We ran r2SCAN meta-GGA on ordered Ba0.5Sr0.5Hf0.5Ti0.5O3 (No. 129) ((001)-plane biaxial strain: -1.5%) and found that its volume per atom is 13.1 Å3/atom.
When α-SnO (No. 129) ((001)-plane biaxial strain: +1.2%) is calculated with PBE+D3, the volume per atom is 18.7 Å3/atom. In the lab, unstrained SnO (P4/nmm) shows a volume of 17.46 Å³/atom (diffraction).
When ordered Cd0.5Mg0.5S0.5Se0.5 (No. 156) is calculated with PET-MAD-S 1.6 (machine-learned potential), the volume per atom is 25.7 Å3/atom.
We ran MACE-MPA-0 (machine-learned potential) on NaMoS3 (No. 221) (under 6 GPa) and found that its volume per atom is 19.8 Å3/atom.
We ran PBE+D3(BJ) on CrVS4 (P2/m) and found that its volume per atom is 16.1 Å3/atom.
We ran revPBE on VAlB4 (Pmmm) and found that its volume per atom is 8.1 Å3/atom.
When MnZnSn2O6 (R3) is calculated with rigid-ion Morse (force field), the volume per atom is 11.7 Å3/atom.
When 3R-WSe2 (No. 160) (under 1 GPa) is calculated with PBE+D3(BJ), the volume per atom is 19.4 Å3/atom. In experiments on WSe2 (P63/mmc) at ambient pressure, the volume is 20.15 Å³/atom (diffraction).
When Zr10Al3Sb3 (P-62m) is calculated with SevenNet-l3i5 (machine-learned potential), the volume per atom is 21.9 Å3/atom.
When Mo3ReS8 (No. 25) ((010)-plane biaxial strain: -1%) is calculated with r2SCAN+D3(BJ), the volume per atom is 17.5 Å3/atom.
We ran DFT (PBE) on ordered Rb0.5K0.5LaTe2 (No. 12) and found that its volume per atom is 40.7 Å3/atom.
We ran DFT (PBE) on GeTaCSn (No. 25) and found that its volume per atom is 20.0 Å3/atom.
When Ca2ZrSnO6 (P4/mmm) is calculated with SevenNet-0 (machine-learned potential), the volume per atom is 14.0 Å3/atom.
We ran r2SCAN meta-GGA on cubic SrTiO3 and found that its volume per atom is 11.9 Å3/atom. In experiments on SrTiO3 (Pm-3m), the volume is 11.91 Å³/atom (diffraction).
We ran DFT (PBEsol) on Cs4CdPb3Br12 (Im-3m) (-1.2% biaxial strain in the (001) plane) and found that its volume per atom is 37.8 Å3/atom.
When CoCuSn2 (P-3m1) (-1% biaxial strain in the (11-20) plane) is calculated with DFT (PBEsol), the volume per atom is 17.1 Å3/atom.